crystal, space group, functional, a-axis lattice constant [Å], lattice parameter c [Å], density [g/cm3], mean distance to the closest neighbouring atom [Å], min. internuclear distance [Å], experiment
layered MoLiO2, No. 166, r²SCAN, 2.768, 16.07, 6.300, 2.069, 2.052, "a = 2.866, c = 15.474 Å (neutron powder diffraction)"